Calculated properties

According to r2SCAN, Reuss's bound at 300 K, Hf2TiWAl3 (P6mm) has a r2SCAN Reuss-averaged bulk modulus at room temperature of 142.2 GPa.
According to r2SCAN, the (10-12) BCu2NdS4 surface (P3121) has a surface energy per unit area of 0.6 J m⁻².
According to r2SCAN, SrLaOs2Ir2Si4 (P4mm) has a net magnetic moment μ of 0.0 μB per atom.
At the HSE06 level, lambda-BLaO3 shows a net magnetic moment μ of 0.0 μB per atom.
At the HSE06, on the structure from r2SCAN+rVV10 level, BiNbO4 (P2/c) shows a high-frequency dielectric constant (HSE06) of 5.87.
According to r2SCAN+rVV10, Cs4ZnBeSn2Te8 (P42/nnm) has a density of 5.22 g/cm³, an energy relative to competing phases of 19 meV atom⁻¹ and a cohesive energy per atom of 3.00 eV atom⁻¹.
At the r2SCANh level, Al5Ga2P5S3 (Pmc21) shows a static dielectric constant κ of 9.
At the PBEsol level, CSiTa3V2 (Fd-3m) shows a bulk modulus of 244 GPa.
According to r2SCAN, of the electrons alone, at long wavelengths, AgNbO3 (R3c) has an optical anisotropy Δn of 0.138 and an index of refraction (n) of 2.462.
At the r2SCAN+rVV10 level, CN2Sr (Pnma) shows a net magnetic moment μ of 0.0 μB per atom.
In experiments on Tc2Y (P63/mmc), the volume is 18.43 Å³/atom (diffraction). At the r2SCAN level, C14 Laves phase Tc2Y shows an atomic volume of 18 Å³/atom.
At the G0W0@r2SCAN level, CuGeTi (Pnma) (start: r²SCAN) shows a hot-electron lifetime at 2 eV (G0W0) of 3.2 fs, a G0W0 electron inelastic scattering length at 2 eV of 0.5 nm, a quasihole lifetime at 2 eV from one-shot GW of 5.9 fs, a G0W0 hole inelastic mean free path at 2 eV of 1.9 nm and a G0W0 electron inelastic scattering length at 5 eV of 0.6 nm.